Simulation summary

ordered AlP₀.₅As₀.₅ (No. 8) (-0.5% uniaxial strain along [100]) was studied in GFN1-xTB (tight binding), where its volume per atom equals 21 A^3/atom. Within LDA, Ni₆SbTe₂ (No. 107) is found to have a volume per atom of 14 A^3/atom. C49 zirconium disilicide (+0.5% biaxial strain in the (001) plane) was studied in SevenNet-l3i5 (machine-learned potential), where its volume per atom equals 17 A^3/atom. Experimentally, unstrained ZrSi2 (Cmcm) has a volume of 16.71 Å³/atom (diffraction). SrZrO3 (P4mm) (at 5 GPa) was studied in PBEsol, where its volume per atom equals 14 A^3/atom. As measured, SrZrO3 (Pnma) at ambient pressure has a volume of 13.79 Å³/atom (diffraction). Within PBE, Sr₂SnTiO₆ (No. 123) is found to have a volume per atom of 13 A^3/atom. AlB₃N₄ (No. 187) (at 4 GPa) was studied in rev-vdW-DF2, where its volume per atom equals 9 A^3/atom. Within PBEsol, BaSrZr₂O₆ (No. 160) is found to have a volume per atom of 14 A^3/atom. Within PBEsol, HfWN2 (P-3m1) is found to have a volume per atom of 11 A^3/atom. Tb4Ni13B4 (Cmmm) was studied in PBE, where its volume per atom equals 13 A^3/atom. Within PBE, rhombohedral lanthanum gallate (No. 167) (-1.2% biaxial strain in the (0001) plane) is found to have a volume per atom of 12 A^3/atom. In the lab, unstrained LaGaO3 (R-3c) shows a volume of 11.91 Å³/atom (diffraction). KLuSTe (R3m) was studied in PBE, where its volume per atom equals 30 A^3/atom. Within PBEsol, GaSi₂ (No. 164) is found to have a volume per atom of 16 A^3/atom. Within PET-OMat-S (machine-learned potential), RbHg₄As₃ (No. 123) (remark: doubtful: it relaxed to a cell whose proportions differ from the given one's by over 8%) is found to have a volume per atom of 28 A^3/atom. beta-NiMn (at 1.5 GPa) was studied in r2SCAN, where its volume per atom equals 12 A^3/atom. Experimentally, NiMn (Pm-3m) at ambient pressure has a volume of 13.23 Å³/atom (diffraction). cubic perovskite barium germanate (at 2 GPa) was studied in PBEsol, where its volume per atom equals 12 A^3/atom. altaite (lead telluride) (-0.75% uniaxial strain along [111]) was studied in CHGNet 0.3.0 (machine-learned potential), where its volume per atom equals 35 A^3/atom. As measured, unstrained PbTe (Fm-3m) has a volume of 33.36 Å³/atom (120 K, diffraction). Within LDA, AlBNAs (No. 25) (at 8 GPa) is found to have a volume per atom of 11 A^3/atom. TiSSe (P63mc) was studied in LDA, where its volume per atom equals 20 A^3/atom. CeSb (Fm-3m) (+1% biaxial strain in the (001) plane) was studied in PBEsol, where its volume per atom equals 31 A^3/atom. Within LAK, Bi₂Rh₂O₇ (No. 227) is found to have a volume per atom of 13 A^3/atom. Within PBE+D3(BJ), Zr₂TiSnS₈ (No. 10) (+0.75% uniaxial strain along [100]) is found to have a volume per atom of 21 A^3/atom. Al2PSb (P-4m2) (-1.2% uniaxial strain along [100]) was studied in PBE+D3, where its volume per atom equals 25 A^3/atom. cubic potassium hexabromorhenate (+1.2% biaxial strain in the (001) plane) was studied in r2SCAN (remark: not the ground state), where its volume per atom equals 32 A^3/atom. Experimentally, unstrained K2ReBr6 (Fm-3m) has a volume of 31.65 Å³/atom (diffraction). Within LDA, AgBSi (No. 194) is found to have a volume per atom of 13 A^3/atom.